Experimentally, Li2AuGe (F-43m) has a = 6.17 Å (diffraction).
Task: estimate the r²SCAN result for Li2AuGe (lithium gold germanide) (No. 216).
Answer: lattice constant a 6.170 Å

Q: What does r²SCAN give for the Zr-Ni-Al compound ZrNi5Al4 (No. 123)?
A: The lattice constant a is 2.899 Å, the lattice constant c is 14.96 Å, the density is 6.509 g/cm³, the mean distance to the nearest neighbour is 2.498 Å and the shortest distance between two atoms is 2.452 Å.

Q: What does r²SCAN give for As substituting for Al in delafossite CuAlO2 (R-3m) (1 in 7)?
A: The lattice constant a is 2.904 Å, the lattice constant c is 17.00 Å, the mean distance from the doped site to its 6 nearest neighbours is 2.109 Å and the change in volume per atom is 4.592 %.

Task: estimate the HSE result for Pb4CdS5 (Immm).
Answer: lattice constant a 4.115 Å, lattice constant b 5.927 Å, lattice constant c 20.78 Å, density 7.218 g/cm³, mean distance to the nearest neighbour 2.847 Å and shortest distance between two atoms 2.745 Å

Q: What does r²SCAN give for GaIn6PAs6 (No. 8)?
A: The lattice constant a is 7.374 Å, the lattice constant b is 4.256 Å and the lattice constant c is 24.48 Å.

Q: What does r²SCAN give for an I substitutional on Cl in AgCsBr2Cl (No. 139) (site fraction 1/6)?
A: The lattice constant a is 7.654 Å, the lattice constant c is 10.83 Å, the mean distance from the doped site to its nearest neighbour is 2.708 Å and the change in volume per atom is 0.261 %.

Task: estimate the r²SCAN result for ZrTi2TaGe2 (P4mm).
Answer: lattice constant a 3.722 Å and lattice constant c 7.390 Å

Task: estimate the r²SCAN result for a Ga substitutional on Ge in Pd2Ge (palladium germanide) (No. 139) (site fraction 1/8).
Answer: lattice constant a 4.153 Å, lattice constant c 5.703 Å, mean distance from the doped site to its 8 nearest neighbours 2.533 Å and change in volume per atom -0.271 %